Computed values

Q: What does r2SCAN+rVV10 give for NbPd3Te3 (Pmma, #51)?
A: The calculated band-gap energy is 0.0 eV.

Task: estimate the r2SCAN result for ThTcCo (Imma).
Answer: calculated band-gap energy 0.0 eV

Q: What does r2SCAN give for SrFe4Si2P2 (P4/nmm, #129)?
A: The calculated band-gap energy is 0.0 eV.

Task: estimate the HSE06+D3 result for ZrN2O5 (P-1).
Answer: calculated band-gap energy 4.2 eV

Q: What does r2SCAN give for CaRhAl (Pnma, #62)?
A: The calculated band-gap energy is 0.0 eV.

Q: What does r2SCAN give for L10 TiGa (P4/mmm)?
A: The calculated band-gap energy is 0.0 eV.

Q: What does DD-r2SCANH give for BeO (F-43m)?
A: The calculated band-gap energy is 10.8 eV.
Experimentally, BeO (P63mc) has a band gap of 10.4 eV.

Task: estimate the r2SCAN result for AgAlO2 (P2/m).
Answer: calculated band-gap energy 0.5 eV
As measured, AgAlO2 (Pna21) has a band gap of 2.8 eV (powder).

Q: What does r2SCAN give for In2Si (P-3m1, #164)?
A: The calculated band-gap energy is 0.0 eV.

Q: What does r2SCAN give for Cr2P (Pnma, #62)?
A: The calculated band-gap energy is 0.0 eV.

Q: What does r2SCAN give for SrIr2O5 (P42/mnm, #136)?
A: The calculated band-gap energy is 0.0 eV.

Task: estimate the r2SCAN+rVV10 result for Sn2O4Se (P2/m, #10).
Answer: calculated band-gap energy 0.0 eV